With DFT-r2SCAN, we obtain for LaCoNiP2 (I-4m2) (-1% biaxial strain in the (001) plane) a calculated energy gap of 0.00 eV.
With r2SCANh+SOC, we obtain for Pb<sub>4</sub>Ta<sub>2</sub>O<sub>9</sub> (P6<sub>3</sub>/m) a calculated energy gap of 3.49 eV.
With DFT-PBEsol, we obtain for InGaSTe (Pm) (under biaxial strain of +1% in the (001) plane) a calculated energy gap of 0.86 eV.
With rVV10, we obtain for V<sub>2</sub>S (P4/nmm) a calculated energy gap of 0.00 eV.
With HSE12s, we obtain for InAl<sub>6</sub>N<sub>7</sub> (R3m) (+1% strain along the [0001] axis, no transverse cell relaxation) a calculated energy gap of 2.53 eV.
Measurements on MgTe (F-43m) find a band gap of 3.5 eV (quoted in the Experimental column of Table 1). With SG4, we obtain for zinc-blende MgTe a calculated energy gap of 2.34 eV.
With DFT-HSE06, we obtain for ordered NbSe<sub>0.5</sub>S<sub>0.5</sub> (Pmm2) a calculated energy gap of 0.00 eV.
Calculations on CaZn<sub>3</sub>O<sub>4</sub> (P-4m2) with TASK yield a calculated energy gap of 2.67 eV.